marcasite FeTe2 in Pnnm
functional: optB86b-vdW
unit cell dimension a: 5.237 Å
b-axis lattice constant: 6.229 Å
lattice parameter c: 3.867 Å
experiment: a = 5.29, b = 6.27, c = 3.86 Å (on the paper's own axes)

shandite-type Co3Sn2S2
functional: r2SCANh
unit cell dimension a: 5.437 Å
lattice parameter c: 13.244 Å
experiment: a = 5.372, c = 13.197 Å (powder neutron diffraction at room temperature)

LaNi in Cmcm
functional: r2SCAN
unit cell dimension a: 3.820 Å
b-axis lattice constant: 11.038 Å
lattice parameter c: 4.315 Å
experiment: a = 3.907, b = 10.81, c = 4.396 Å (on the paper's own axes)

zinc-blende MgS
functional: PBEsol
unit cell dimension a: 5.654 Å
experiment: a = 5.62 Å (zincblende)